First-principles data

B19 MoRh by optB88-vdW → volume per atom 14.7 Å3/atom
La3Y3Zn3AlTl2 in Imm2 by hybrid DFT (HSE06) → volume per atom 26.8 Å3/atom
HfSeH2 in R3m by PET-OMAD-S (machine-learned potential) → volume per atom 11.6 Å3/atom
L21 TiCo2Al, +2.4% biaxial strain in the (001) plane by BLYP → volume per atom 13.1 Å3/atom
MgAgZn2 in I4/mmm by PET-MAD-S 1.6 (machine-learned potential) → volume per atom 16.0 Å3/atom
Si3C in P3m1, at 20 GPa by CHGNet 0.3.0 (machine-learned potential) → volume per atom 11.7 Å3/atom
Mg2HgZn2O5 in R3m, at 6 GPa by r2SCAN+D3(BJ) → volume per atom 12.1 Å3/atom
zincblende aluminium nitride by DFT-LDA → volume per atom 10.2 Å3/atom [measured: AlN (P63mc): volume = 10.43 Å³/atom (diffraction)]
WMoIrCo in Pmmm, -1.2% biaxial strain in the (001) plane by HISS → volume per atom 13.4 Å3/atom
Be2Nb in P6/mmm by LAK → volume per atom 12.0 Å3/atom
ZrSiC2 in P3m1 by DFT (PBEsol) → volume per atom 13.2 Å3/atom
K4CdAsP in R3m by DFT (PBEsol) → volume per atom 36.3 Å3/atom
Ba5SrO2Se4 in C2/m by DFT (PBEsol) → volume per atom 29.5 Å3/atom
Cs3ClBr2 in P-3m1 by WC → volume per atom 45.0 Å3/atom
BaSr7Sn16 in Pm by PET-OMat-S (machine-learned potential) → volume per atom 34.1 Å3/atom
ReVS3Se in P3m1 by DFT-LDA → volume per atom 16.2 Å3/atom
Hg2BeSeTe2 in Imm2, at 3 GPa by r2SCAN+rVV10+SOC → volume per atom 26.6 Å3/atom
barium bromide iodide (BaIBr) in F-43m by r2SCAN+D3(BJ) → volume per atom 42.6 Å3/atom
BaPb4SnS6 in C2/m by hybrid DFT (HSE06) → volume per atom 27.4 Å3/atom
Rb2ZnH4 in I4/mmm by hybrid DFT (HSE06) → volume per atom 16.5 Å3/atom
Zn2TeSe in Cm, +1.6% biaxial strain in the (001) plane by DFT (r2SCAN) → volume per atom 30.4 Å3/atom
In4Al3PAs6 in R3m by DFT (r2SCAN) → volume per atom 25.6 Å3/atom
Li2TiSe3 in Imm2 by DFT (PBEsol) → volume per atom 23.9 Å3/atom
ScSnTe in P4/nmm, at 2 GPa by r2SCAN+SOC → volume per atom 24.5 Å3/atom
W2SeS2Te in Cm, +1% uniaxial strain along [001] by rVV10 → volume per atom 21.5 Å3/atom
BaCaMg2 in P4/mmm by MS0 → volume per atom 36.2 Å3/atom
Ca2HfTaN4 in P2/m by DFT (r2SCAN) → volume per atom 12.5 Å3/atom
TiCu2Ag in P4mm by DFT (r2SCAN) → volume per atom 14.2 Å3/atom
CsMg4PAs2 in P4/mmm, -2% biaxial strain in the (100) plane by hybrid DFT (HSE06) → volume per atom 25.5 Å3/atom
ZrNbMoN3 in P-3m1 by r2SCAN+rVV10 → volume per atom 10.9 Å3/atom
Ag2HgGeTe4 in I-42m, +0.5% biaxial strain in the (100) plane by PET-OMat-S+D3(BJ) (machine-learned potential) → volume per atom 31.8 Å3/atom
Rb3TaSeTe3 in R3m by DFT-LDA → volume per atom 37.2 Å3/atom